Computed values

Compound  Space group  Case  Functional  Result  lab value
AlGa4NP4  P1  -0.8% biaxial strain in the (001) plane  HSE  a 5.215 angstrom; length of lattice vector b 6.368 angstrom; cell parameter along the c axis 6.451 angstrom; crystallographic density D$_x$ 4.119 g/cm³; mean NN distance 2.146 angstrom; min. P–1NN distance 2.327 angstrom  -
TiRhCoCd  F$\bar{4}$3m  -  r²SCAN  a 6.130 angstrom; crystallographic density D$_x$ 9.288 g/cm³; mean NN distance 2.654 angstrom  -
CaGa$_2$Se$_2$Te$_2$  Cccm  -  HSE  a 6.557 angstrom; length of lattice vector b 10.93 angstrom; cell parameter along the c axis 11.27 angstrom; crystallographic density D$_x$ 4.874 g/cm³; mean NN distance 2.604 angstrom; min. Se–1NN distance 2.417 angstrom  -
In12C2P3N  P1  +1.2% biaxial strain in the (001) plane  r²SCAN  a 6.428 angstrom; length of lattice vector b 7.531 angstrom; cell parameter along the c axis 8.138 angstrom; crystallographic density D$_x$ 6.687 g/cm³; mean NN distance 2.463 angstrom; min. N–1NN distance 2.365 angstrom  -
1T-NbS2  P-3m1  -1% uniaxial strain along [0001]  r2SCAN+D3(BJ)  a 3.368 angstrom; cell parameter along the c axis 5.806 angstrom; crystallographic density D$_x$ 4.573 g/cm³; mean NN distance 2.470 angstrom; min. Nb–1NN distance 2.470 angstrom; maximum first-shell bond length around niobium 2.470 angstrom  NbS2 (P-3m1): a = 3.42, c = 5.938 Å (film, 293 K, synchrotron powder XRD); unstrained NbS2 (phase not stated): density = 4.4 g/cm³
TiRuAl  Amm2  -  r²SCAN  a 7.998 angstrom; length of lattice vector b 5.223 angstrom; cell parameter along the c axis 8.818 angstrom; crystallographic density D$_x$ 6.345 g/cm³; mean NN distance 2.583 angstrom; min. Ti–1NN distance 2.687 angstrom  -
SnCd$_2$S$_2$Se  I4mm  (110) biaxial strain, ε = +1.5%  r²SCAN  a 4.020 angstrom; cell parameter along the c axis 17.16 angstrom; crystallographic density D$_x$ 5.829 g/cm³; mean NN distance 2.753 angstrom; min. Sn–1NN distance 2.718 angstrom; maximum first-shell bond length around tin 3.118 angstrom  -
Sc3YN2  P63/mmc  +2.4% biaxial strain in the (0001) plane  r²SCAN  a 3.323 angstrom; cell parameter along the c axis 22.03 angstrom; crystallographic density D$_x$ 3.969 g/cm³; mean NN distance 2.429 angstrom; min. N–1NN distance 2.230 angstrom; maximum first-shell bond length around nitrogen 2.331 angstrom  -
HgZn$_5$S$_4$Te$_2$  R3  -  GGA-PBEsol  a 6.941 angstrom; cell parameter along the c axis 19.79 angstrom; crystallographic density D$_x$ 5.495 g/cm³; mean NN distance 2.388 angstrom  -
PbTe  P6$_3$/mmc  [0001] axis strained uniaxially by +1%  HSE  a 4.512 angstrom; cell parameter along the c axis 7.992 angstrom; crystallographic density D$_x$ 7.891 g/cm³; mean NN distance 3.283 angstrom; min. Te–1NN distance 3.283 angstrom; maximum first-shell bond length around tellurium 3.283 angstrom  unstrained PbTe (Fm-3m): density = 8.16 g/cm³ (given as specific gravity)
Ni$_2$Fe$_2$Co$_2$Pd  Pm  46% unlike-species pairs, Pm ordering  GGA-PBEsol  a 4.362 angstrom; length of lattice vector b 2.539 angstrom; cell parameter along the c axis 14.46 angstrom; crystallographic density D$_x$ 9.465 g/cm³; mean NN distance 2.474 angstrom; lattice angle β of the conventional cell 96.41 deg  -
LaYPt4Ni6  Immm  spins ferromagnetic  GGA-PBEsol  a 5.082 angstrom; length of lattice vector b 8.241 angstrom; cell parameter along the c axis 8.813 angstrom; crystallographic density D$_x$ 12.24 g/cm³; mean NN distance 2.586 angstrom  -